compound; symmetry; case; theory; remark; result; experiment
zinc monoselenide; -; -1.5% uniaxial strain along [111]; DFT (PBEsol); -; theoretical E_g 1.19 eV; unstrained ZnSe (F-43m): band gap 2.82 eV
tetragonal Cu2SnSiAs4; I-42m; -; HISS; -; theoretical E_g 0.00 eV; -
Li2GeSe3; Imm2; -; PET-OMAD-S (machine-learned potential); -; formation enthalpy -0.75 eV atom⁻¹; -
monoclinic CaPb4Se3S2; Cm; -; r²SCAN+rVV10+SOC; -; volume 27.2 A^3/atom; -
tetragonal iron gallium telluride (FeGa2Te4); P-42m; -3.6% uniaxial strain along [001], other dimensions held; PET-OMat-S (machine-learned potential); "not the ground state; without LO-TO splitting"; highest optical phonon frequency at Γ 222 1/cm; -
monoclinic barium triselenide; C2/m; -; optB86b-vdW; -; formation enthalpy -1.06 eV atom⁻¹; -
rhombohedral silver thioaluminate; R-3m; -; HSE06 hybrid DFT; -; theoretical E_g 2.64 eV; AgAlS2 (I-42d): band gap 3.13 eV (single crystal, room-temperature gap)
rhombohedral SrAuNiZn intermetallic; R3m; -; MACE-MPA-0 (machine-learned potential); -; "arithmetic mean of the Voigt and Reuss shear moduli 16.29 GPa; VRH Young's modulus 44.16 GPa; elastic stiffness coefficient c11 109.3 GPa; elastic stiffness coefficient c12 66.18 GPa; elastic stiffness coefficient c13 18.16 GPa; elastic stiffness coefficient c33 67.56 GPa"; -
triclinic Zr4As3PTe2Se2; P1; -; MACE-MPA-0 (machine-learned potential); -; B_0 72 GPa; -
Pd3TeSe5; P3m1; -; DFT-LDA; -; DOS near E_F (about ±0.2 eV) 0.461 states/eV per atom; -
orthorhombic gallium aluminum antimonide (Ga4AlSb5); Imm2; +4.5% shear strain between [001] and [010]; DFT (PBEsol); without LO-TO splitting; highest optical phonon frequency at Γ 315 1/cm; -
hexagonal aluminium diboride; P6/mmm; -; r2SCAN meta-GGA; -; lowest q = 0 optical phonon frequency ν_opt (minus sign if imaginary) 302.0 1/cm; -